Simulation summary

When the (110) surface of B4CO4 (I-4) (8.1 Å film) is calculated with HSE06 hybrid DFT, the surface energy per unit area is 1.16 J/m^2.
When LiScSi2O6 pyroxene (C2/c) is calculated with MACE-MPA-0 (machine-learned potential), the volume per atom is 11.5 A^3/atom. As measured, LiScSi2O6 (C2/c) has a volume of 11.02 Å³/atom (diffraction).
When MgI2 (P3m1) is calculated with evGW0@r2SCAN, the theoretical E_gap is 5.58 eV.
When a neutral Nb-on-Rh antisite in Nb6RhAu (Pm-3) (32-atom cell, from the pure elements) is calculated with BEEF-vdW (remark: doubtful: it includes the strain energy of another functional's geometry), the energy of formation is 0.99 eV.
We ran r2SCAN meta-GGA on the (010) surface of CsAuS (Cmcm) (8.4 Å film) and found that its CBM depth below vacuum is 1.87 eV.
When Bi replacing Hg (Bi_Hg) in MgHg2SSe2 (Cmc2_1) (1 in every 12 substituted) is calculated with SG4 (remark: doubtful: it includes the strain energy of another functional's geometry), the substitution energy is 0.80 eV.
We ran MACE-MPA-0 (machine-learned potential) on a neutral Ta antisite on the Fe site (Ta_Fe) in Ti2TaFe (P4/mmm) (32-atom cell, μ_i = μ_i(pure element)) and found that its energy of formation is 1.78 eV.
We ran MACE-MPA-0 (machine-learned potential) on CaRhSiN (P4/nmm) and found that its formation energy from the elements is -1.06 eV/atom.
We ran r2SCAN+D3(BJ) on the (10-10) surface of Zn2Al7 (P-31m) (4.2 Å film) and found that its density of states N(E) averaged over approximately E_F ± 0.2 eV is 0.372 states/eV per atom.
When Se substituting for Te (3-fold site) in AgTe3I (Pmna) (1 in 24) is calculated with r2SCAN+D3(BJ) (remark: doubtful: it includes the strain energy of another functional's geometry), the substitution energy is -0.02 eV.
When CaAu2AgZn2(11-20) (P-3m1) (8.9 Å thick layer) is calculated with DFT-LDA, the work function φ is 3.79 eV.
We ran r2SCAN meta-GGA on inverse Heusler Mn2FeGa(110) (F-43m) (4.0 Å thick layer) and found that its net magnetic moment μ is 2.42 Bohr magnetons per atom.
When Ge replacing Si (Ge_Si) in LiGaSi2O6 (C2/c) (1 in every 8 substituted) is calculated with SOGGA (remark: doubtful: it includes the strain energy of another functional's geometry), the substitution energy is 3.48 eV.
When VMoCu10 (C2/m) is calculated with DFT-LDA, the net magnetic moment μ is 0.15 Bohr magnetons per atom.
We ran rVV10 on Y replacing Ta (Y_Ta) in Hf2TaS4Se2 (P3m1) (1 in every 4 substituted) and found that its density of states N(E) averaged over approximately E_F ± 0.4 eV is 0.224 states/eV per atom.
We ran DFT (PBEsol) on Mn2Fe5Co (P3m1) (remark: without LO-TO splitting) and found that its highest Γ-point phonon frequency is 326 1/cm.
We ran vdW-DF3-opt2 on a neutral Se antisite on the Te site (Se_Te) (site 1 of 2) in Zn5Se3Te2 (R3m) (40-atom cell, μ_i = μ_i(pure element)) (remark: doubtful: it includes the strain energy of another functional's geometry) and found that its energy of formation is -0.62 eV.
When MgBeSn2As4 (I-4) is calculated with DFT (PBEsol), the Debye temperature (elastic) is 281.6 K.
When Co replacing Mg (Co_Mg) (4-fold site) in β′-Mg9Si5 (1 in every 18 substituted) is calculated with PET-OMat-S (machine-learned potential), the substitution energy is 0.39 eV.
We ran DFT-LDA on Ni replacing Co (Ni_Co) in TaCo3 (P6_3/mmc) (1 in every 18 substituted) (remark: doubtful: it includes the strain energy of another functional's geometry) and found that its substitution energy is -0.09 eV.
When a (010) thin film of Ir2MnTe6 (~8 Å thick, indexed on the ordered crystal's axes, outermost Ir replaced by Ru) is calculated with DFT (PBEsol), the average nearest-neighbor distance ⟨d_NN⟩ is 2.529 Å, the height difference Δz between the highest and lowest atoms is 6.153 Å and the d_NN between a substituted site and the rest of the film is 2.466 Å.
When FePdNi4 (C2/m) is calculated with DFT (PBEsol), the B_0 is 219 GPa.
We ran r2SCAN meta-GGA on NiAu5Cu6(010) (Cmmm) (5.8 Å thick layer) and found that its work function φ is 4.83 eV.
When GaAl4P4As(010) (Cm) (5.8 Å thick layer) is calculated with r2SCAN meta-GGA, the CBM depth below vacuum is 5.02 eV.